Calculated properties

compound	symmetry	case	theory	result	lab value
In	I4/mmm	-	WC	density of states within about 0.2 eV of the Fermi energy 0.448 states/eV per atom; avg. Fermi velocity vF 15.06 10⁵ m/s; orientationally averaged unscreened plasma frequency 10.69 eV; bare in-plane plasma frequency ωp,ab 10.86 eV; Drude plasma frequency for light polarized along c 10.35 eV; ρ0λ averaged over transport directions 6.966 10⁻¹⁶ Ω m²	plasma energy 10.9 eV (unrestricted Drude plus two-Lorentz fit)
TiRh3	Pm-3m	-	DFT-PBEsol	density of states within about 0.2 eV of the Fermi energy 0.868 states/eV per atom; avg. Fermi velocity vF 4.206 10⁵ m/s; orientationally averaged unscreened plasma frequency 6.126 eV; ρ0λ averaged over transport directions 6.913 10⁻¹⁶ Ω m²	-
NiRu	P4/mmm	-	DFT-PBEsol	density of states within about 0.2 eV of the Fermi energy 1.368 states/eV per atom; avg. Fermi velocity vF 3.692 10⁵ m/s; orientationally averaged unscreened plasma frequency 7.514 eV; bare in-plane plasma frequency ωp,ab 7.703 eV; Drude plasma frequency for light polarized along c 7.123 eV; ρ0λ averaged over transport directions 4.335 10⁻¹⁶ Ω m²	-
platinum	-	-	AM05+SOC	density of states within about 0.2 eV of the Fermi energy 1.576 states/eV per atom; avg. Fermi velocity vF 4.101 10⁵ m/s	-
Hf2TaC3	P-3m1	-	PBE+SOC	density of states within about 0.2 eV of the Fermi energy 0.236 states/eV per atom	-
cubic dimagnesium stannide	-	+2% biaxial strain in (001), no Poisson relaxation	PW91+SOC	density of states within about 0.2 eV of the Fermi energy 0.102 states/eV per atom	-
barium monosilicide	Cmcm	-	DFT-PBEsol	density of states within about 0.2 eV of the Fermi energy 0.348 states/eV per atom; avg. Fermi velocity vF 3.315 10⁵ m/s; orientationally averaged unscreened plasma frequency 2.054 eV; ρ0λ averaged over transport directions 48.43 10⁻¹⁶ Ω m²	-
TiMoC	P3m1	-	DFT-PBEsol	density of states within about 0.2 eV of the Fermi energy 0.635 states/eV per atom; avg. Fermi velocity vF 2.079 10⁵ m/s; orientationally averaged unscreened plasma frequency 2.330 eV; bare in-plane plasma frequency ωp,ab 2.312 eV; Drude plasma frequency for light polarized along c 2.365 eV; ρ0λ averaged over transport directions 18.48 10⁻¹⁶ Ω m²	-
AlB2-type yttrium diboride	-	-	DFT-r2SCAN	density of states within about 0.2 eV of the Fermi energy 0.285 states/eV per atom; avg. Fermi velocity vF 6.529 10⁵ m/s	-
Ti3CN2	P-3m1	with the lattice vectors of Hf3CN2	DFT-r2SCAN	density of states within about 0.2 eV of the Fermi energy 0.503 states/eV per atom	-
ZrHf2C3	Immm	with the lattice vectors of ZrTa2C3	DFT-PBEsol	density of states within about 0.2 eV of the Fermi energy 0.141 states/eV per atom	-
alpha-elemental tin	Fd-3m	under biaxial strain of +2.25% in the (110) plane	PW91	density of states within about 0.2 eV of the Fermi energy 0.106 states/eV per atom; strain energy per atom 8.028 meV per atom; avg. in-plane stress (+ = tension) 1.540 GPa	-